spinel Ni3S4
functional: B3LYP
net magnetic moment: 0.0 μB per atom

B2S3-I
functional: optB88-vdW
volume: 20 Å³ per atom
measured: volume 20.04 Å³/atom (diffraction)